Computed values

1. BiGeTe3 (P-31m): HSEsol magnetic moment per atom 0.0 μ_B/atom
2. (0001) rhombohedral Al6C3N2 surface (R-3m): DFT (r2SCAN) E_surf 0.9 J/m2
3. triclinic ZnTm8Pb15Sb8O48 (P1): r2SCANh V/N 14 Å³/atom
4. Ba5PbMo4O18 (C2): hybrid DFT (HSE06) V/N 15 Å³/atom
5. RbCaSb (P4/nmm): DFT (r2SCAN) shear modulus 10 GPa, elastic modulus (E) 26 GPa
6. thiospinel CoRh2S4 (Fd-3m), elements: metals: r2SCANh minimum site-exchange energy of two unlike atoms 1.52 eV
7. monoclinic CsCO2N5 (C2/c): DFT (r2SCAN) shear modulus 6 GPa, elastic modulus (E) 17 GPa
8. rhombohedral SnP2Se6 (R3): r2SCAN+rVV10 density ρ 4.63 g/cm3, formation energy with respect to competing phases -47 meV atom⁻¹, atomization energy per atom 3.20 eV atom⁻¹
9. ZrAuAl (P63mc): DFT (r2SCAN) K0 126 GPa
10. trigonal Zn2FeP2O8 (P-3): r2SCAN+U (remark: the magnetic order is undecided) magnetic moment per atom 0.3 μ_B/atom
11. (211) cubic Mg4EuLa surface (F-43m): r2SCAN+rVV10 E_surf 0.9 J/m2
12. (001) tetragonal Hg2GeTe4 surface (I-4): DFT (r2SCAN) E_surf 0.2 J/m2
13. orthorhombic PbSrO3 (Imma): r2SCAN+rVV10 shear modulus 49 GPa, elastic modulus (E) 129 GPa
14. orthorhombic Zn5Ir6Si (Immm), species: O2: DFT (r2SCAN) energy liberated on incorporation of O2 7.27 eV per molecule, O2 uptake by weight in the first reaction step 2.1 %
15. (010) orthorhombic Al2Fe3La surface (Cmmm): DFT (r2SCAN) E_surf 1.6 J/m2
16. (210) orthorhombic NiCrP surface (Pnma): RPBE (remark: on (210), next to Cr and Ni, at a higher saddle than the lowest, with the bond at 1.78 Å) N2 dissociation TS energy (RPBE) 2.985 eV
17. rhombohedral MgLa2GeO6 (R-3): r2SCAN+rVV10 ΔHf -3.2 eV atom⁻¹
18. AlB2-type ZrB2: r2SCAN+rVV10 density ρ 6.10 g/cm3, atomization energy per atom 7.28 eV atom⁻¹, total density of states (TDOS) at EF 0.091 per eV per atom [measured: density 6.09 g/cm³ (AlB2 type, X-ray density), cohesive energy 6.9983 eV per atom (derived from the formation enthalpy)]
19. rhombohedral Pd20Te7 (R-3): r2SCAN+rVV10 ΔHf -0.3 eV atom⁻¹
20. monoclinic FeMg3O4 (C2/m): r2SCAN+U+rVV10 K0 158 GPa [measured: FeMg3O4 (alloy, Fm-3m): bulk modulus 162 GPa (X-ray diffraction in a diamond anvil cell at 300 K)]
21. tetragonal Na2KBN2 (I4/mmm): hybrid DFT (HSE06) calculated bandgap energy 3.1 eV
22. monoclinic PtOsSb6 (C2/m): r2SCAN+rVV10 shear modulus 64 GPa, elastic modulus (E) 161 GPa
23. (101) tetragonal Zn5Sr2Si3 surface (P4mm): DFT (r2SCAN) E_surf 1.0 J/m2
24. LiTa5Ru6 (Immm), (001) surface: DFT (r2SCAN) E_surf 2.4 J/m2